Compound, Symmetry, Method, Enthalpy of formation [eV per atom], measured
tetragonal MnSi2Ti2, "P4/mbm, tetragonal", GGA-PBE, -0.66, -
Ge, P6/mmm, GGA-PBE, 0.24, -
rhombohedral PTe2Zr2, "R-3m, rhombohedral", GGA-PBE, -1.14, -
orthorhombic Cr2Sc3Si3, "Cmcm, orthorhombic", r²SCAN, -0.63, -
triclinic K2Co(SeO4)2·2H2O, "P-1, triclinic", r2SCAN+U, -1.29, -
orthorhombic O4Tl3V, "Ama2, orthorhombic", r²SCAN, -1.66, -
tetragonal Fe4Ge2Y, "P42/mnm, tetragonal", r²SCAN, -0.27, -
orthorhombic S6TlYZr, "Imm2, orthorhombic", r2SCAN+rVV10, -1.39, -
orthorhombic Bi2CuO4, "Pnnm, orthorhombic", r²SCAN, -1.10, -
cubic CoGeTi, "F-43m, cubic", r²SCAN, -0.45, -
monoclinic Cu2S3Sn, -, HSEsol, -0.46, "formation enthalpy -264 kJ/mol, or -0.456 eV per atom (from its formation enthalpy from sulphides)"
cubic Be13Sb, "Fm-3c, cubic", r2SCAN+rVV10, 0.19, -
monoclinic FeLiO7P2, "P21, monoclinic", r2SCAN+U, -2.39, -
triclinic F5Mn2, "P-1, triclinic", r2SCAN+U+rVV10, -2.84, -
monoclinic SiSn2Y3, "C2/m, monoclinic", r²SCAN, -0.84, -
CrIrF6, R-3, r2SCAN+U, -2.29, -
orthorhombic B4CaIr4Li, "F222, orthorhombic", r²SCAN, -0.61, -
orthorhombic La2MgS4, "Pnma, orthorhombic", HSE, -2.14, -
cubic CsF6NaSi, "F-43m, cubic", r2SCAN0, -3.41, -
double perovskite CrLa2MnO6, -, r²SCAN, -3.07, -
LaPrFe2O6, Pmc21, r2SCAN+U, -2.81, -
trigonal As2Si, "P3m1, trigonal", r2SCAN+rVV10, 0.01, "As2Si (Pbam): formation enthalpy -11.1 kJ/mol, or -0.03835 eV/atom (298 K, direct synthesis drop calorimetry)"
tetragonal Cl5Fe2OTl, "P4/mbm, tetragonal", r2SCAN+U+rVV10, -1.10, -
tetragonal AlGeRe, "P4/nmm, tetragonal", r²SCAN, -0.23, -